Calculated properties

[HSE06@PBE] antifluorite Na2S (#225), under biaxial strain of -0.8% in the (001) plane: computed smallest valence-to-conduction band gap at the same k-point = 3.421 eV
[PBE] SnSO4 (#62), P = 9 GPa: computed smallest valence-to-conduction band gap at the same k-point = 3.928 eV
[PBEsol] ordered Cd0.5Zn0.5Te (#160), sheared by +2.25% between the [1-100] and [11-20] axes: computed smallest valence-to-conduction band gap at the same k-point = 0.649 eV
[HSE06@PBE] BiSbSe2Te (R3m), -2% uniaxial strain along [1-100] (remark: doubtful: the gap is so narrow that the bands may be crossed or inverted): computed smallest valence-to-conduction band gap at the same k-point = 0.076 eV [experiment: unstrained BiSbSe2Te (tetradymite solid solution, R-3m): band gap 0.3 eV (77 K, scanning tunneling spectroscopy)]
[PBE] beta-Si3N4, ε_[1-100] = +3.6%, uniaxial: computed smallest valence-to-conduction band gap at the same k-point = 4.451 eV [experiment: unstrained Si3N4 (Fd-3m): band gap 5.05 eV]
[BLYP] ordered SrHf0.5Zr0.5O3 (#87), under biaxial strain of -2% in the (110) plane: computed smallest valence-to-conduction band gap at the same k-point = 3.983 eV
[HSE06@PBE] ordered Ga0.4Al0.6P0.4As0.6 (#8): computed smallest valence-to-conduction band gap at the same k-point = 2.528 eV
[HSE06@PBE] ordered Ge0.5Si0.5O2 (#4), at the lattice parameters of SnSiO4: computed smallest valence-to-conduction band gap at the same k-point = 5.729 eV
[HSE03] scandium indium oxide ScInO3 (#167): computed smallest valence-to-conduction band gap at the same k-point = 3.125 eV
[HSE06@PBE] SrMgHfZrO6 (#25), P = 2 GPa: computed smallest valence-to-conduction band gap at the same k-point = 4.844 eV
[GW (G₀W₀@PBE)] LaTeCl (#129): computed smallest valence-to-conduction band gap at the same k-point = 1.319 eV
[GW (G₀W₀@PBE)] rutile TiO2 (#136): computed smallest valence-to-conduction band gap at the same k-point = 3.320 eV [experiment: smallest direct gap 3.2 eV (rutile)]
[optB88-vdW] ordered Ge0.25Si0.75 (#11): computed smallest valence-to-conduction band gap at the same k-point = 0.522 eV
[LDA] strontium scandium niobium oxide Sr4ScNbO8 (#12): computed smallest valence-to-conduction band gap at the same k-point = 2.253 eV
[HSE06@PBE] GaAl4BN6 (Cm), at 3 GPa: computed smallest valence-to-conduction band gap at the same k-point = 4.862 eV
[HSE06@PBE] ordered Cd0.5Zn0.5Se0.75Te0.25 (#8), under biaxial strain of -3% in the (001) plane: computed smallest valence-to-conduction band gap at the same k-point = 0.982 eV
[GW (G₀W₀@PBEsol)] rock-salt TlCl (Fm-3m): computed smallest valence-to-conduction band gap at the same k-point = 3.400 eV [experiment: TlCl (CsCl structure, Pm-3m): smallest direct gap 3.41 eV (4.2 K, X6+ to X6-)]
[HSE06@PBE] lithium niobium oxide LiNbO3 (#99): computed smallest valence-to-conduction band gap at the same k-point = 4.609 eV [experiment: LiNbO3 (R3c): smallest direct gap 4.0 eV (single crystal, 298 K, direct transition)]
[GLLB-SC] niobium tin oxide Nb2SnO6 (#164), P = 4 GPa: computed smallest valence-to-conduction band gap at the same k-point = 1.728 eV
[HSE03] strontium magnesium tin oxide Sr2MgSn2O7 (#113): computed smallest valence-to-conduction band gap at the same k-point = 3.696 eV
[HSE06] yttrium tantalum oxide YTaO4 (#4): computed smallest valence-to-conduction band gap at the same k-point = 4.909 eV [experiment: YTaO4 (C2/c): band gap 5.0 eV (transmittance)]
[GW (G₀W₀@PBE)] In2GeSiO7 (#8): computed smallest valence-to-conduction band gap at the same k-point = 4.372 eV
[HSE06@PBE] ordered Mg0.5Zn0.5O (#156), +3% equibiaxial strain in (0001), other strain components zero: computed smallest valence-to-conduction band gap at the same k-point = 3.388 eV [experiment: Mg0.5Zn0.5O (alloy, P63mc): band gap 4.5 eV (film)]
[HSE06@PBE] ordered Cd0.5Zn0.5S0.5Se0.5 (#156), P = 4 GPa: computed smallest valence-to-conduction band gap at the same k-point = 1.651 eV [experiment: Cd0.5Zn0.5S0.5Se0.5 (wurtzite, P63mc): band gap 2.43 eV (film, 300 K, optical transmission)]
[PBEsol] ordered MgSn0.5Si0.5N2 (#82): computed smallest valence-to-conduction band gap at the same k-point = 2.415 eV
[HSE06@PBE] Ga4Al2P3As3 (#8), ε_[010] = +1%, uniaxial: computed smallest valence-to-conduction band gap at the same k-point = 1.621 eV
[HSEsol] K2GeO3 (C2/c): computed smallest valence-to-conduction band gap at the same k-point = 4.105 eV
[AM05] ordered Ba0.5Ca0.5F2 (#166), under biaxial strain of +1% in the (0001) plane: computed smallest valence-to-conduction band gap at the same k-point = 6.578 eV
[r²SCAN] alpha-Al2S3 (#169): computed smallest valence-to-conduction band gap at the same k-point = 3.740 eV [experiment: band gap 4.1 eV (α, 300 K)]
[HSE06@PBE] Sn3GeO8 (I-42m), on the lattice of Zr3GeO8: computed smallest valence-to-conduction band gap at the same k-point = 2.320 eV
[r2SCAN+rVV10] SnGeSe2 (Pmn21), +3.6% biaxial strain in the (010) plane, other dimensions held: computed smallest valence-to-conduction band gap at the same k-point = 1.077 eV
[PW91] strontium indium vanadium oxide Sr2InVO6 (#225): computed smallest valence-to-conduction band gap at the same k-point = 1.775 eV